Calculated properties

MnRb2Cl4Br2 [I4/mmm] by DFT-r2SCAN → lowest q = 0 optical phonon frequency ν_opt (minus sign if imaginary) 34.35 cm⁻¹
La3Zn2Sn [P4/mmm] by SevenNet-l3i5 (machine-learned potential) → cell volume per atom 28.3 Å3/atom
delafossite CuLaO2 by WC → lowest q = 0 optical phonon frequency ν_opt (minus sign if imaginary) 114.5 cm⁻¹
Sn2MoHfS8 [C2/m], +0.75% biaxial strain in the (010) plane by DFT-PBEsol → lowest q = 0 optical phonon frequency ν_opt (minus sign if imaginary) -75.70 cm⁻¹
SrCsCO3F [P-6m2] by SevenNet-l3i5 (machine-learned potential) → cell volume per atom 18.2 Å3/atom
GaPtHfLi [F-43m] by LAK → m_e* 1.50 m0
AgPt7 [Fm-3m] by MS2 → density of states N(E) averaged over approximately E_F ± 0.2 eV 1.250 states/eV per atom
MgIn2SnN4 [I-42m] by PBEsol+SOC → calculated smallest direct gap 0.307 eV
ZnHg2Cd3S6 [P3m1] by MS0 → m_e* 0.10 m0
SrNaP [F-43m] by DFT-PBEsol → compression modulus 35 GPa
Ag3VSe4 [P-43m] by optB88-vdW → cell volume per atom 30.0 Å3/atom
ordered AlP0.8Sb0.2 [I-4] by r2SCAN+D4 → cell volume per atom 21.9 Å3/atom
Hg2Cu4SiGeS8 [Pm], -0.5% uniaxial strain along [100] by CHGNet 0.3.0 (machine-learned potential) → cell volume per atom 20.0 Å3/atom
MnTaTe4 [P2/m] by r2SCAN+rVV10 (remark: without LO-TO splitting) → highest phonon wavenumber at q = 0 (without LO–TO splitting) 218 cm⁻¹
KRb2CsH4 [P4/mmm] by rev-vdW-DF2 → formation enthalpy -0.04 eV per atom
Ruddlesden-Popper Ba2SnO4 [I4/mmm] by DFT-HSE06 → ρ_calc 6.643 g cm⁻³, average nearest-neighbor distance 2.229 Å, unit-cell parameter a 4.152 Å, lattice constant c 13.26 Å, mean Ba-site bond distance (CN = 8) 2.851 Å [observed: a = 4.13, c = 13.27 Å; Ba2SnO4 (I4/mmm): density 6.4 g/cm³ (nanostructure, experimental, nanocrystalline powder, hydrostatic in toluene)]
Sr2MgAlIn2 [Cm], +2.25% uniaxial strain along [010] by DFT-r2SCAN → unit-cell parameter a 11.70 Å, unit cell dimension b 5.064 Å, lattice constant c 8.127 Å, ρ_calc 4.319 g cm⁻³, average nearest-neighbor distance 3.072 Å, minimum first-shell distance around Sr 3.436 Å
FeLaGe3 [I4mm] by SevenNet-0 (machine-learned potential) → lowest q = 0 optical phonon frequency ν_opt (minus sign if imaginary) 79.33 cm⁻¹
RhAgSe2 [R-3m], on the lattice of NaRhSe2 by TM (remark: doubtful: the gap is so narrow that the bands may be crossed or inverted) → calculated smallest direct gap 0.365 eV
chalcopyrite CdSiAs2 [I-42d] by DFT-PBEsol → calculated band gap 0.60 eV [observed: band gap 1.55 eV (chalcopyrite, at Γ)]
scheelite-type WSrO4 by DFT-HSE06 → calculated smallest direct gap 6.072 eV
TaSrP2O8 [C2/m], -1% biaxial strain in the (001) plane by DFT-HSE06 → density of states N(E) averaged over approximately E_F ± 0.4 eV 0.169 states/eV per atom, elastic strain energy 0.879 meV/atom, mean in-plane stress (negative in compression) -1.061 GPa
IrRu5CrTi [Amm2] by DFT (LDA) (remark: doubtful: it includes the strain energy of another functional's geometry) → formation enthalpy -0.12 eV per atom
AgCuMo5Ti [Pmm2] by MS-B86bl → calculated band gap 0.00 eV
In2BaO4 [P6322] by r2SCANh+SOC → calculated smallest direct gap 2.635 eV [observed: In2BaO4 (monoclinic, P21/c): band gap 2.8 eV (powder, diffuse reflectance)]
SrO [P42/mnm] by DFT-HSE06 → calculated band gap 3.63 eV [observed: SrO (NaCl type, Fm-3m): band gap 6.0 eV (approximate)]
LaCuSe2 [C2/m] by PET-OMAD-S (machine-learned potential) → compression modulus 46 GPa
Cd4MgSe2Te3 [Imm2] by DFT-HSE06 → formation enthalpy -0.75 eV per atom
SnIrBaO6 [P312], on the lattice of BaIrGeO6 by DFT-HSE06 → total magnetic moment per atom 0.33 Bohr magnetons per atom
Pt2Hf3 [P-3m1] by PET-MAD-S 1.6 (machine-learned potential) → compression modulus 139 GPa
Be2Sn2P3Sb [C2], on the lattice of Be2Sn2P3As by TPSSh → calculated smallest direct gap 0.895 eV
IrMo [P4/mmm], on the lattice of VIr by PET-MAD-S 1.6 (machine-learned potential) → lowest q = 0 optical phonon frequency ν_opt (minus sign if imaginary) 178.2 cm⁻¹